Simulation summary

crystal, symmetry, system, theory, remark, highest phonon wavenumber at q = 0 (without LO–TO splitting) [1/cm], observed
ZnAl2SnO6, "P-3m1, no. 164", +2% biaxial strain in the (0001) plane, SevenNet-l3i5+D3(BJ) (machine-learned potential), without LO-TO splitting, 861, -
beta-InSe, -, at 1 GPa, PBE+D4, without LO-TO splitting, 232, InSe (P63/mmc) at ambient pressure: highest zone-centre phonon = 227 cm⁻¹ (micro-Raman at room temperature)
α-Mg, -, -, DFT-PBE, without LO-TO splitting, 258, "highest zone-centre phonon = 7.23 THz (hcp, 290 K, Γ3+ mode, from force-constant fit to measured phonon data)"
WMo, "Cmmm, no. 65", +1.6% biaxial strain in the (100) plane, CHGNet 0.3.0 (machine-learned potential), without LO-TO splitting, 143, -
InGaS2, -, "isolated sheet, +2% biaxial strain in its plane", DFT (LDA), without LO-TO splitting, 321, -
KLaHf2O6, "Amm2, no. 38", -, DFT-PBEsol, doubtful; without LO-TO splitting, 780, -
MoPdSi2, "P21, no. 4", -, PET-OMat-S (machine-learned potential), without LO-TO splitting, 396, -
Ta2WRu, "P4/mmm, no. 123", +3% uniaxial strain along [110], DFT-PBEsol, without LO-TO splitting, 209, -
AuCdGe8, "Cmmm, no. 65", -, PET-OMat-S (machine-learned potential), without LO-TO splitting, 225, -
Na3Li3Bi2, "P3m1, no. 156", -, PET-MAD-S 1.6 (machine-learned potential), without LO-TO splitting, 305, -
Ge6SSe3Te2, "Cm, no. 8", -, DFT-r2SCAN, without LO-TO splitting, 257, -
hcp Re, -, "+1.6% uniaxial strain along [1-100], other dimensions held", DFT-PBE, without LO-TO splitting, 112, -
AgNbWO6, "R3, no. 146", -, SevenNet-0 (machine-learned potential), without LO-TO splitting, 938, -
Mg3ZnO4, "P4/mmm, no. 123", -4.5% uniaxial strain along [001], DFT (LDA), without LO-TO splitting, 689, -
SnSSe, -, sheet, DFT-r2SCAN, without LO-TO splitting, 346, -
VGeO4, "Cmmm, no. 65", -, SevenNet-l3i5 (machine-learned potential), without LO-TO splitting, 737, -
tetragonal CsO2, "I4/mmm, no. 139", -, MACE-MPA-0 (machine-learned potential), without LO-TO splitting, 1176, "highest zone-centre phonon = 1137 cm⁻¹ (300 K, Raman)"
CaZn2P2, "P-3m1, no. 164", +3% biaxial strain in the (10-10) plane, MACE-MPA-0+D3(BJ) (machine-learned potential), without LO-TO splitting, 283, -
CaF2-type NiSi2, -, -1% uniaxial strain along [001], GFN1-xTB (tight binding), without LO-TO splitting, 200, -
Al2GeSiO7, Cm, -, MACE-MPA-0 (machine-learned potential), without LO-TO splitting, 1081, -
rhombohedral ScF3, "R-3c, no. 167", -, DFT-PBE, without LO-TO splitting, 618, "ScF3 (Pm-3m): highest zone-centre phonon = 520 cm⁻¹ (powder, infrared absorption band)"
GaAl2PAs2, "P3m1, no. 156", -, DFT-PBE, without LO-TO splitting, 419, -
BaAl2ZrO6, P4/mmm, -, MACE-MPA-0+D3(BJ) (machine-learned potential), without LO-TO splitting, 851, -
Nb3W2Mo2, "Fmm2, no. 42", -, PET-OMat-S (machine-learned potential), without LO-TO splitting, 239, -